akimotoite (magnesium metasilicate) | r²SCANh | orientation-averaged shear modulus G: 138 GPa | tensile modulus (isotropic): 342 GPa | Poisson's ratio of a randomly oriented polycrystal: 0.239 | C11: 478 GPa | C12: 157 GPa | C13: 83.9 GPa [experiment: shear modulus 132 GPa (single crystal, Brillouin spectroscopy at room conditions), Poisson's ratio 0.24 (akimotoite), C11 472 GPa (ilmenite, single crystal), C12 168 GPa (ilmenite structure, 298 K), C13 70 GPa (ilmenite, single crystal); MgSiO3 (phase not stated): Young's modulus 90 GPa (ceramic)]
xenotime-type lutetium phosphate | rVV10 | orientation-averaged shear modulus G: 70.2 GPa | tensile modulus (isotropic): 183 GPa | Poisson's ratio of a randomly oriented polycrystal: 0.301 | C11: 291 GPa | C12: 30.2 GPa | C13: 101 GPa [experiment: shear modulus 73.3 GPa (Hill average of elastic constants measured by Brillouin scattering), Young's modulus 192.1 GPa (Hill average of elastic constants measured by Brillouin scattering), Poisson's ratio 0.31 (Hill average of elastic constants measured by Brillouin scattering), C11 320 GPa (Brillouin scattering), C12 36 GPa (Brillouin scattering), C13 115 GPa (Brillouin scattering)]
cubic magnesium silicide | PBE | orientation-averaged shear modulus G: 45.6 GPa | tensile modulus (isotropic): 107 GPa | Poisson's ratio of a randomly oriented polycrystal: 0.171 | C11: 116 GPa | C12: 23.1 GPa | C13: 23.1 GPa [experiment: shear modulus 47.6 GPa (single crystal, isotropic average of measured single-crystal elastic constants), Young's modulus 120 GPa (antifluorite), Poisson's ratio 0.18, C11 121 GPa (300 K), C12 22 GPa (300 K)]
antifluorite beryllium carbide | OFR2 | orientation-averaged shear modulus G: 222 GPa | tensile modulus (isotropic): 485 GPa | Poisson's ratio of a randomly oriented polycrystal: 0.0921 | C11: 562 GPa | C12: 15.8 GPa | C13: 15.8 GPa [experiment: Young's modulus 350 GPa, Poisson's ratio 0.1 (ceramic, 298 K, hot pressed, 92% dense, 90-96% pure)]
BiCuOSe (P4/nmm) | MS2 | orientation-averaged shear modulus G: 35.3 GPa | tensile modulus (isotropic): 93.4 GPa | Poisson's ratio of a randomly oriented polycrystal: 0.323 | C11: 155 GPa | C12: 70.5 GPa | C13: 65.0 GPa [experiment: Young's modulus 76.5 GPa (tetragonal, ZrSiCuAs type), Poisson's ratio 0.25 (298 K)]
L12-ordered Pt3Co | HSE06 | orientation-averaged shear modulus G: 89.3 GPa | tensile modulus (isotropic): 237 GPa | Poisson's ratio of a randomly oriented polycrystal: 0.326 | C11: 307 GPa | C12: 188 GPa | C13: 188 GPa [experiment: C11 297 GPa (L12 ordered (Cu3Au type), single crystal, 300 K, inelastic neutron scattering)]
zircon-type gadolinium vanadate | revPBE+D3 | orientation-averaged shear modulus G: 44.0 GPa | tensile modulus (isotropic): 118 GPa | Poisson's ratio of a randomly oriented polycrystal: 0.343 | C11: 230 GPa | C12: 43.1 GPa | C13: 79.3 GPa
B20 CoSi (P213) | MS2 | orientation-averaged shear modulus G: 125 GPa | tensile modulus (isotropic): 321 GPa | Poisson's ratio of a randomly oriented polycrystal: 0.282 | C11: 412 GPa | C12: 161 GPa | C13: 161 GPa [experiment: C11 345.3 GPa (single crystal, 300 K), C12 131.3 GPa (single crystal, 300 K)]
w-indium nitride | rVV10 | orientation-averaged shear modulus G: 51.6 GPa | tensile modulus (isotropic): 135 GPa | Poisson's ratio of a randomly oriented polycrystal: 0.310 | C11: 194 GPa | C12: 90.4 GPa | C13: 73.4 GPa [experiment: C12 104 GPa (wurtzite, 300 K); InN (P63mc): C11 225 GPa (film, grazing-incidence inelastic x-ray scattering), C13 108 GPa (film, grazing-incidence inelastic x-ray scattering)]
ytterbium titanate (Yb2Ti2O7) (Fd-3m) | RPBE | orientation-averaged shear modulus G: 85.5 GPa | tensile modulus (isotropic): 217 GPa | Poisson's ratio of a randomly oriented polycrystal: 0.271 | C11: 289 GPa | C12: 92.6 GPa | C13: 92.6 GPa
bcc Fe (Im-3m) | PBE+D3 | orientation-averaged shear modulus G: 99.4 GPa | tensile modulus (isotropic): 258 GPa | Poisson's ratio of a randomly oriented polycrystal: 0.298 | C11: 309 GPa | C12: 165 GPa | C13: 165 GPa [experiment: shear modulus 82 GPa (polycrystal, electrolytic), Young's modulus 210 GPa (99% Fe), Poisson's ratio 0.29 (polycrystal, 295 K), C11 237 GPa (α, bcc, single crystal, 298 K), C12 141 GPa (α, bcc, single crystal, 298 K)]
fcc strontium | BLYP | orientation-averaged shear modulus G: 6.43 GPa | tensile modulus (isotropic): 16.1 GPa | Poisson's ratio of a randomly oriented polycrystal: 0.249 | C11: 13.6 GPa | C12: 9.2 GPa | C13: 9.2 GPa [experiment: shear modulus 6.1 GPa (fcc), Young's modulus 15.7 GPa (α (A1), 298 K), Poisson's ratio 0.28 (fcc, polycrystal), C11 14.7 GPa (single crystal, 298 K), C12 9.9 GPa (single crystal, 298 K)]
ω-tungsten diboride | MS2 | orientation-averaged shear modulus G: 233 GPa | tensile modulus (isotropic): 570 GPa | Poisson's ratio of a randomly oriented polycrystal: 0.222 | C11: 634 GPa | C12: 154 GPa | C13: 206 GPa
spinel zinc thiochromite (Fd-3m) | r²SCAN0 | orientation-averaged shear modulus G: 50.2 GPa | tensile modulus (isotropic): 129 GPa | Poisson's ratio of a randomly oriented polycrystal: 0.287 | C11: 151 GPa | C12: 75.4 GPa | C13: 75.4 GPa
Na3Li(SO4)2·6H2O (R3c) | r²SCAN | orientation-averaged shear modulus G: 16.0 GPa | tensile modulus (isotropic): 41.6 GPa | Poisson's ratio of a randomly oriented polycrystal: 0.297 | C11: 57.7 GPa | C12: 23.9 GPa | C13: 21.5 GPa
GGG (gadolinium gallium garnet) | B3LYP | orientation-averaged shear modulus G: 85.4 GPa | tensile modulus (isotropic): 218 GPa | Poisson's ratio of a randomly oriented polycrystal: 0.275 | C11: 268 GPa | C12: 108 GPa | C13: 108 GPa [experiment: shear modulus 88.41 GPa (garnet, single crystal, 293 K, Hill average of single-crystal constants, adiabatic, ultrasonic pulse), Young's modulus 225 GPa (single crystal, undoped), Poisson's ratio 0.28 (garnet, single crystal, average from measured elastic constants, Brillouin scattering), C11 285 GPa (garnet, single crystal, 298 K), C12 114.9 GPa (garnet, single crystal, 293 K, sample labelled [100])]